Ag2HgSiSe3Te [Cm] (+0.75% biaxial strain in the (010) plane) was studied in PET-OMat-S (machine-learned potential), where its atomic volume equals 28.3 Å3/atom.
trigonal CrTl₂F₆ [P3̄m1] was studied in GGA-PBEsol, where its C13 equals 19.19 GPa, its C33 equals 34.26 GPa, its C44 equals 6.82 GPa, its maximum site-projected spin moment equals 1.733 Bohr magnetons, its Poisson's ratio from the Hill-averaged bulk and shear moduli equals 0.368 and its longitudinal wave velocity of the polycrystalline aggregate equals 2.418 km s⁻¹.
Within r2SCAN+D3(BJ), triclinic PdO₂F₂ [P1̄] is found to have an electron band mass of 2.12 m_0.
orthorhombic Al₂B₄N₃As₃ [Amm2] was studied in HSE12s+SOC, where its calculated lowest direct band-gap energy E_dir equals 1.399 eV.
Within PET-OMAD-S (machine-learned potential), SrCaCr2O8 [I-4m2] is found to have a min. optical phonon freq. at Γ (imag. as negative) of 50.37 cm-1.
Within revTPSS, Mn2Au3 [I4/mmm] is found to have a density of states within about 0.2 eV of the Fermi energy of 0.407 states/eV per atom, a DOS spin polarization near EF of -23.88 % and a maximum site-projected spin moment of 3.926 Bohr magnetons.
Within MN12-SX, trigonal Nb₆Mg₃O₁₁ [P3̄m1] (under biaxial strain of -2.25% in the (0001) plane, other dimensions fixed) is found to have a calculated lowest direct band-gap energy E_dir of 1.784 eV.
Within LDA, trigonal MoW₂SiC₄ [P3m1] (30% unlike-species pairs, P3m1 ordering) (remark: doubtful: it includes the strain energy of another functional's geometry) is found to have an enthalpy of formation of 0.39 eV per atom.
PtNiCu2Al6 [P3m1] (+1% biaxial strain in the (0001) plane) was studied in AM05, where its density of states within about 0.2 eV of the Fermi energy equals 0.195 states/eV per atom.
Experiment gives Fe2C (phase not stated) at ambient pressure a density of 7.16 g/cm³ (X-ray density). tetragonal Fe₂C (diiron carbide) [I4/mcm] (at 4 GPa) was studied in GGA-PBEsol, where its cell parameter a equals 4.736 Å, its cell length c equals 4.437 Å, its crystal density equals 8.254 g/cm3, its ⟨dNN⟩ equals 2.066 Å, its minimum first-shell coordination distance d_min of C equals 2.066 Å and its longest C bond length in the first coordination shell equals 2.219 Å.
Cu2HgSnS2Te2 [Fmm2] was studied in r2SCAN+D3(BJ), where its enthalpy of formation equals -0.27 eV per atom.
As measured, unstrained WMnSr2O6 (P21/c) has an ordered moment of 4.54 μB (for Mn, 2.4 K, neutron powder diffraction). Within HSE, monoclinic WMnSr₂O₆ [P2₁/c] (under biaxial strain of +2.4% in the (100) plane, other dimensions fixed) (remark: not the ground state) is found to have a maximum site-projected spin moment of 4.463 Bohr magnetons, an energy relative to the unstrained structure of 13.81 meV/atom and a half-trace of the in-plane stress tensor (compression negative) of 6.750 GPa.
CsRbRhCl4Br2 [I-4m2] was studied in GGA-PBEsol, where its density of states within about 0.2 eV of the Fermi energy equals 0.877 states/eV per atom, its DOS spin polarization near EF equals -63.78 %, its polycrystalline shear modulus in the Voigt-Reuss-Hill approximation equals 6.03 GPa, its aggregate Young's modulus Y (VRH) equals 15.69 GPa, its C11 equals 23.20 GPa and its C12 equals 7.40 GPa.
tetragonal Mo₄Ta₃ [I4/mmm] was studied in r2SCAN-L, where its density of states within about 0.2 eV of the Fermi energy equals 0.537 states/eV per atom.
Within optB88-vdW, orthorhombic Ni₃CoZr₂Ge₃ [Amm2] (+2% biaxial strain parallel to (001)) is found to have a density of states within about 0.2 eV of the Fermi energy of 0.746 states/eV per atom.
monoclinic W₂V₃ [C2/m] was studied in PET-OMat-S (machine-learned potential), where its enthalpy of formation equals -0.06 eV per atom.
triclinic C₄H₂₀B₄Cl₂N₂O₆ [P1̄] (at 0.5 GPa) was studied in r2SCAN+D3(BJ), where its atomic volume equals 8.9 Å3/atom.
Within r²SCAN, triclinic W₂ZrNbC₄ [P1̄] is found to have a crystal density of 11.20 g/cm3, a ⟨dNN⟩ of 2.207 Å, a cell parameter a of 6.311 Å, a unit cell dimension b of 6.311 Å and a cell length c of 6.311 Å.
Within SevenNet-l3i5 (machine-learned potential), SrZrSb [I4/mmm] is found to have an atomic volume of 29.6 Å3/atom.
orthorhombic Th₄N₂Sb₂SO [C222] was studied in LAK, where its atomic volume equals 23.8 Å3/atom.
Within GGA-PBEsol, cubic RuTlCsCl₆ [F4̄3m] is found to have an enthalpy of formation of -1.07 eV per atom.
MoPt4Ni3 [I4/mmm] (at 6 GPa) was studied in EAM (force field), where its atomic volume equals 13.0 Å3/atom.
tetragonal ZnIr₃V₂ [P4/mmm] was studied in PET-MAD-S 1.6 (machine-learned potential), where its min. optical phonon freq. at Γ (imag. as negative) equals 66.56 cm-1.
HfTi3Ge2 [P-3m1] was studied in MS-B86bl, where its atomic volume equals 16.6 Å3/atom.
Within r²SCAN, tetragonal Mo₄Cr₇NbV₂Ta₂ [I4̄2m] is found to have a crystal density of 9.726 g/cm3, a ⟨dNN⟩ of 2.601 Å, a cell parameter a of 6.059 Å, a cell length c of 12.13 Å and an avg. NN distance at the Nb site (8 neighbors) of 2.644 Å.
Within SevenNet-0 (machine-learned potential), rhombohedral VCoTi₂Si₂ [R3m] is found to have an incompressibility of 152 GPa.
triclinic C₁₄H₁₂N₂Se₄ [P1̄] (at 2 GPa) was studied in LDA, where its mh* (harmonic average over directions) equals 2.170 m_0.
tetragonal Bi₂Ca₂SrBaO [I4mm] (keeping the BaSrCa₂Sb₂O lattice) was studied in AK13, where its mh* (harmonic average over directions) equals 0.322 m_0.
triclinic C₁₀H₁₆N₂O₂ [P1̄] (at 1.5 GPa) was studied in r2SCAN+D3(BJ), where its longest C bond length in the first coordination shell equals 1.396 Å and its volumetric strain equals -7.997 %.
cubic BiIrSe [P2₁3] was studied in GGA-PBEsol, where its mh* (harmonic average over directions) equals 0.342 m_0.
Co2Ag [I4/mmm] was studied in PET-OMat-S (machine-learned potential), where its polycrystalline shear modulus in the Voigt-Reuss-Hill approximation equals 53.08 GPa, its aggregate Young's modulus Y (VRH) equals 140.2 GPa, its C11 equals 204.6 GPa, its C12 equals 76.16 GPa, its C13 equals 111.7 GPa and its C33 equals 166.2 GPa.
Within r²SCAN, hexagonal PtCoFe [P6₃/mmc] is found to have an enthalpy of formation of -0.18 eV per atom.